Cr$_3$PoTe$_3$ (Cm, #8)
functional: r2SCAN
density: 6.93 g/cc
decomposition energy (negative if stable): 0 meV/atom
E$_{coh}$: 3.17 eV atom⁻¹
density of states at the Fermi level: 0.31 per eV per atom

Mn$_6$As$_2$Te$_3$ (Cmme, #67), (001) facet
functional: r²SCAN+rVV10
remark: may be polar
surface formation energy: 0.6 J m-2

Bi2IrSe5 (bismuth iridium selenide) (C2/m, No. 12)
functional: HSE06+D3
computed smallest direct band-gap energy E$_g$,dir: 1.38 eV
density: 8.60 g/cc

LiCoBr2F (Amm2)
functional: r²SCAN+U
V/N: 20 Å³/atom

CaFe6O10 (P-1)
functional: r²SCAN+U
V/N: 12 Å³/atom

Fe$_6$H (P4/nmm, #129)
functional: r2SCAN
magnetic moment per atom: 2.2 Bohr magnetons per atom

Nb$_2$CrO$_6$ (P4$_2$/mnm, #136)
functional: r²SCANh
magnetic moment per atom: 0.0 Bohr magnetons per atom

VThO$_3$N (C2/m, #12)
functional: HSE06
E$_{form}$: -2.8 eV atom⁻¹

Co$_2$YLuC$_2$ (P$\bar{4}$m2, #115), (001) facet
functional: r2SCAN
workfunction: 2.6 eV

Sc2NiCu (Pm-3m)
functional: r²SCAN, harmonic
r2SCAN frequency of the lowest optical mode at Γ (negative values denote imaginary frequencies): 55 cm^-1
highest Γ-point phonon frequency without LO-TO splitting (r2SCAN): 268 cm^-1
r2SCAN minimum phonon frequency ω$_{min}$ over cell-doubling modes (< 0 if imaginary): 61 cm^-1
wavenumber of the largest imaginary mode at the r²SCAN level (written as negative, 0 if absent): 0 cm^-1
highest frequency in the r²SCAN phonon dispersion: 268 cm^-1
r²SCAN mean phonon frequency: 151 cm^-1

VAu$_5$O$_4$ (P$\bar{1}$, #2)
functional: r²SCAN+U
V/N: 16 Å³/atom

Mo$_3$AlN$_5$ (C2/m, #12)
functional: r2SCAN
magnetic moment per atom: 0.0 Bohr magnetons per atom

Mn$_2$PrSi$_2$ (I4/mmm, #139)
functional: r2SCAN
V/N: 18 Å³/atom
measured: volume = 17.05 Å³/atom (diffraction)

Mg2BeO3 (C2/c)
functional: r2SCAN
density: 2.98 g/cc
decomposition energy (negative if stable): 132 meV/atom
E$_{coh}$: 5.47 eV atom⁻¹

In$_3$Te$_4$Br (C2, #5), light: sun, lifetime: 1, gap: HSE06, bands: semilocal
functional: AMSET (on r²SCAN's bands)
electron mobility (μ$_e$) of the cell's absorber: 132.8 cm²/Vs
μ$_p$ in the cell: 17.7 cm²/Vs

TiNi$_6$O$_8$ (Fm$\bar{3}$m, #225)
functional: r²SCAN+U
computed band-gap energy: 3.5 eV